Computed values

monoclinic Mg2SnSiO6 in Cm, #8; rigid-ion Morse (force field) (remark: doubtful: it relaxed to a cell whose proportions differ from the given one's by over 8%; without LO-TO splitting); top optical phonon: 862 cm⁻¹
BaZrGe2O7 in Imma; SevenNet-l3i5+D3(BJ) (machine-learned potential); volume: 12.0 Å³ per atom
trigonal HfZr2S5Se in P3m1, #156, +2.25% shear deformation between [1-100] and [11-20]; PBE+D3(BJ); theoretical band gap: 0.22 eV
tetragonal Co3Cu3Cd2N2 in P-4m2, #115, +2.4% biaxial (001) strain at constant perpendicular cell length; r²SCAN; net moment: 0.32 μB per atom
cubic Sr2AlBiO6 in Fm-3m, #225; LDA; volume: 12.3 Å³ per atom
GaAlPSb in P3m1, +3% biaxial strain in the (0001) plane, other dimensions held; PBE+D3; energy relative to the unstrained cell: 18.43 meV/atom; mean in-plane stress, positive in tension: 3.682 GPa
hafnium disulphide, 2D form; GGA-PBE; ionization potential: 6.67 eV
Ti4GaAl3 in Cmmm; revTPSS (remark: doubtful: it includes the strain energy of another functional's geometry); energy of formation: -0.46 eV per atom
trigonal ordered Mg0.5Zn0.5O in P3m1, #156, under biaxial strain of -2.25% in the (0001) plane; GGA-PBEsol; lattice constant a: 3.194 Å; lattice constant c: 5.253 Å; density: 4.354 g/cm³; mean distance to the nearest neighbour: 1.957 Å; shortest distance from O to its first shell of neighbours: 1.945 Å; longest distance from O to its first shell of neighbours: 1.975 Å
antiperovskite Ca3SnO, under biaxial strain of +1.5% in the (001) plane; r²SCAN; volume: 23.0 Å³ per atom [observed: unstrained Ca3SnO (Pm-3m): volume 22.59 Å³/atom (diffraction)]
marcasite-type ruthenium diantimonide in Pnnm, #58, under biaxial strain of +0.75% in the (100) plane; GGA-PBE (remark: without LO-TO splitting); top optical phonon: 230 cm⁻¹
tetragonal WSeO6 in P4mm, #99; SevenNet-l3i5 (machine-learned potential); bulk modulus: 85 GPa
orthorhombic TaNb3As2P2 in Pmm2, #25, +1.2% uniaxial strain parallel to [001]; PET-OMat-S (machine-learned potential); volume: 17.1 Å³ per atom
PtPdSe2S2, 2D form, under an in-plane biaxial strain of -0.8%; HSE06; theoretical band gap: 2.12 eV
trigonal InGa2Sb3 in P3m1, #156, at a pressure of 1.5 GPa; GGA-PBEsol; theoretical band gap: 0.00 eV
monoclinic HfZrCN in Pm, #6; PET-OMat-S (machine-learned potential); bulk modulus: 235 GPa